DFT results

## η2-AlCu
MACE-MPA-0 (machine-learned potential) results
volume: 14.0 Å³ per atom
experiment: volume = 14.03 Å³/atom (diffraction)

## TiRe<sub>3</sub>S<sub>4</sub>Te<sub>4</sub> (space group R3m)
r2SCAN results
energy of formation: -0.60 eV per atom

## WMoN2 (space group P3m1), +1% biaxial strain in the (0001) plane
PBE results
strain normal to the (0001) plane: -0.620 %

## SrZn<sub>2</sub>N<sub>2</sub> (space group P-3m1)
LDA results
mean electron mass: 0.07 electron masses

## NiMn (space group P4/mmm), fixed IrMn cell
SevenNet-0 (machine-learned potential) results
shear modulus (Hill average): 12.42 GPa
Young's modulus (Hill average): 35.77 GPa
elastic constant C11: 126.9 GPa
elastic constant C12: 93.03 GPa
elastic constant C13: 89.18 GPa
elastic constant C33: 107.9 GPa

## HfO2 (space group P42/nmc)
PBE results
remark: without LO-TO splitting
top optical phonon: 665 cm⁻¹
experiment: HfO2 (P21/c): highest zone-centre phonon = 773 cm⁻¹ (Raman scattering)

## trigonal Te (space group P3121)
MACE-MPA-0 (machine-learned potential) results
remark: doubtful: it relaxed to a cell whose proportions differ from the given one's by over 8%
bulk modulus: 42 GPa
experiment: bulk modulus = 23 GPa (298 K)

## TaN (tantalum nitride) (space group P6<sub>3</sub>/mmc), -4.5% biaxial strain in (0001), no Poisson relaxation
r²SCAN+rVV10 results
density of states within about 0.2 eV of the Fermi level: 0.176 states/eV per atom
mean Fermi velocity: 6.284 10⁵ m/s
energy relative to the unstrained cell: 131.7 meV/atom
mean in-plane stress, positive in tension: -48.20 GPa

## ordered Hg<sub>0.5</sub>Zn<sub>0.5</sub>S<sub>0.5</sub>Te<sub>0.5</sub> (space group R3m), under 6 GPa
LDA results
volume: 23.6 Å³ per atom

## Hf<sub>2</sub>TiNb<sub>3</sub>N<sub>6</sub> (space group P3m1)
AM05 results
density of states within about 0.4 eV of the Fermi level: 0.397 states/eV per atom

## ordered Ga<sub>0.5</sub>Al<sub>0.5</sub>As<sub>0.5</sub>Sb<sub>0.5</sub> (space group Pmm2)
PBEsol results
shear modulus (Hill average): 34.13 GPa
Young's modulus (Hill average): 86.10 GPa

## ordered BiBr<sub>0.5</sub>I<sub>0.5</sub>Cl<sub>2</sub>, free-standing 2D crystal, ε<sub>biax</sub> = +1% in plane
PBE results
remark: doubtful
electron affinity: 4.25 eV

## WMoS2Se2 (space group Pm)
PBE+D3(BJ) results
calculated band gap: 0.72 eV
experiment: WMoS2Se2 (alloy, P63/mmc): optical gap = 1.74 eV (nanostructure, UV-Vis absorbance)

## ZrNbN<sub>2</sub> (space group R-3m)
r2SCAN results
density of states within about 0.4 eV of the Fermi level: 0.362 states/eV per atom

## WMoS4, sheet
PBE results
electron affinity: 4.13 eV

## VHfCN (space group R3m), +2% uniaxial strain along [1-100]
PET-OMat-S (machine-learned potential) results
energy relative to the unstrained cell: 4.739 meV/atom
uniaxial stress, positive in tension: 7.202 GPa

## ordered SnS<sub>0.25</sub>Se<sub>0.5</sub>Te<sub>0.25</sub> (space group Pm)
PBEsol results
hole mass (harmonic mean over directions): 0.418 m_e

## NbVMoO<sub>8</sub> (space group Cm), [001] axis strained by +2%, remaining dimensions unchanged
PBEsol results
mean electron mass: 1.16 electron masses

## alpha-quartz silica (space group P3<sub>2</sub>21), +2% (0001) biaxial strain
Vashishta (force field) results
energy relative to the unstrained cell: 2.274 meV/atom
mean in-plane stress, positive in tension: 1.383 GPa

## HfSn<sub>3</sub>S<sub>7</sub>Se, free-standing 2D crystal
PBE results
electron affinity: 5.84 eV

## B3 zinc oxide
PBEsol+U results
volume: 11.9 Å³ per atom
experiment: ZnO (P63mc): volume = 11.80 Å³/atom (diffraction)

## Sr2HfPbO6 (space group P4/mmm)
PBE results
energy of formation: -2.43 eV per atom

## MgS<sub>2</sub> (space group R-3m), initial symmetry C2/m
PBE+D3(BJ) results
energy of formation: -0.94 eV per atom

## TiMoCS (space group P-6m2)
MACE-MPA-0 (machine-learned potential) results
energy of formation: -0.79 eV per atom